Calculated properties

[r²SCAN+rVV10] brownmillerite Ba₂In₂O₅: volume = 17 Å³ per atom [measured: volume = 16.97 Å³/atom (diffraction)]
[r²SCAN] Bi₆OsO₁₂ (#148): flatness of the equilibrium shape = 1, share of the equilibrium shape on its main form of face = 59 %
[the study of doping limits (r²SCAN+rVV10, against HSE06's band edges)] C₅H₈O₅N₂ (#2): n-type doping limit below the conduction-band bottom = 2.07 eV, p-type doping limit above the valence-band top = 1.97 eV
[r²SCAN] Ca2Ag3Zn (Cm): net magnetic moment = 0.0 μB per atom
[r²SCAN+rVV10] Ba₂CuO₃ (#71): volume = 17 Å³ per atom
[r²SCAN+U] Sr3HgV12O32 (C2/m): density = 3.96 g/cm³, energy above competing phases = 19 meV/atom
[HSEsol] Pb₇MnGa₁₆Te₁₆Se₁₆ (#5) (remark: the magnetic order is undecided): net magnetic moment = 0.1 μB per atom
[GGA-PBEsol] Sc₂AsS (#166), C in an interstitial position (Cᵢ): binding energy of one added C atom = -3.03 eV, volume that one added C atom takes up = 11.9 Å³, change of the cell's net moment with one C atom added = 0.00 μB
[r²SCAN+rVV10] FeIn31Sn16Se16 (P2): volume = 32 Å³ per atom
[r²SCAN] Ba₃MoO₆ (#14), ISPIN = 1: density = 6.20 g/cm³, cohesive energy = 5.70 eV/atom
[r²SCAN+D4] TiBiH (#129): density = 8.42 g/cm³, energy above competing phases = 1 meV/atom, states at Fermi level = 0.46 per eV per atom
[r²SCAN] Ge5Te6 (C2/m): formation energy = 0.0 eV per atom
[derived from HSE06, and from the study of doping limits (r²SCAN, against HSE06's band edges)] Cd₂ZnO₃ (#36): span between the two doping limits = 3.28 eV
[r²SCAN+rVV10] antiperovskite Ba₃SnO (210) (#221): work function = 2.4 eV
[r²SCANh] Ga₂₄ZrSi₅O₄₈ (#10): computed band gap with spin-orbit coupling = 4.35 eV, density = 5.38 g/cm³, energy above competing phases = 71 meV/atom
[r²SCAN+rVV10] Bi3SbS6 (P21/m): energy of a vacancy of S in a face = 1.57 eV
[r²SCAN] Tl2(IO3)3 (P-1): formation energy = -0.5 eV per atom
[r²SCAN] cubic TiAl₃, N in an interstitial position (Nᵢ): binding energy of one added N atom = 0.49 eV, volume that one added N atom takes up = 4.9 Å³, change of the cell's net moment with one N atom added = 0.00 μB
[r²SCAN+rVV10] BaSn2P2 (R-3m): bulk modulus = 48 GPa
[r²SCAN] DyPdAuSi2 (I-4m2): energy of the cheapest swap of two unlike atoms = 0.01 eV
[HSE] NdHfSbO₆ (#149): electronic permittivity = 3.62, lowest optical vibration at Γ = 101 cm⁻¹, highest vibration at Γ, with the longitudinal shift = 702 cm⁻¹
[r²SCAN] CaYCuSe₃ (011) (#63): ionization potential = 4.9 eV
[r²SCAN] TaPd15Se32 (P1): net magnetic moment = 0.0 μB per atom
[r²SCAN] Ag₁₆Al₁₅AsTe₈Se₂₄ (#1): formation energy = -0.6 eV per atom